With r²SCAN, we obtain for AgAsS (No. 62) a cell volume per atom of 23.4 Å³ per atom.
Calculations on SrLaGa$_{4}$ (No. 119) with GGA-PBEsol yield a cell volume per atom of 23.6 Å³ per atom.
With LDA, we obtain for YGaAl$_{3}$N$_{5}$ (No. 44) (+1.5% (100) biaxial strain) a cell volume per atom of 11.9 Å³ per atom.
With MACE-MPA-0 (machine-learned potential), we obtain for titanium monosulphide (No. 187) a cell volume per atom of 15.0 Å³ per atom. Measurements on TiS (R-3m) find a volume of 14.86 Å³/atom (diffraction).
With HSE, we obtain for Li$_{4}$AuCl$_{3}$ (No. 221) a cell volume per atom of 17.8 Å³ per atom.
Calculations on InGaPAs (No. 156) with WC yield a cell volume per atom of 24.2 Å³ per atom.
With r2SCAN+rVV10, we obtain for hexagonal vanadium diboride a cell volume per atom of 7.8 Å³ per atom. Experimentally, it has a volume of 7.82 Å³/atom (diffraction).
Calculations on titanium(IV) selenide (No. 227) with PET-OMAD-S (machine-learned potential) yield a cell volume per atom of 20.9 Å³ per atom. Experimentally, TiSe2 (P-3m1) has a volume of 21.80 Å³/atom (diffraction).
Calculations on FeB-type TiSi (Pnma) with HSE yield a cell volume per atom of 14.6 Å³ per atom.
With GGA-PBEsol, we obtain for GaAl$_{2}$P$_{3}$ (No. 119) (ε_[001] = +2.4%, uniaxial) a cell volume per atom of 20.5 Å³ per atom.
With r²SCAN, we obtain for Sr$_{2}$YAlAg$_{2}$Se$_{6}$ (No. 8) a cell volume per atom of 24.7 Å³ per atom.
Calculations on Hg$_{3}$In$_{3}$As$_{2}$PSe$_{3}$ (No. 8) (+4.5% (010) biaxial strain) with AM05 yield a cell volume per atom of 30.2 Å³ per atom.
Calculations on ordered Cs$_{0.5}$Rb$_{0.5}$I (No. 187) with PET-MAD-S 1.6 (machine-learned potential) yield a cell volume per atom of 54.3 Å³ per atom.
Calculations on MgPdZn2 (I4/mmm) with r2SCAN-L yield a cell volume per atom of 15.0 Å³ per atom.
With r²SCAN, we obtain for Pt$_{4}$Pd$_{6}$LiNi (No. 139) a cell volume per atom of 14.4 Å³ per atom.
Calculations on Pt$_{7}$Ni (No. 225) with MEAM (force field) yield a cell volume per atom of 14.6 Å³ per atom.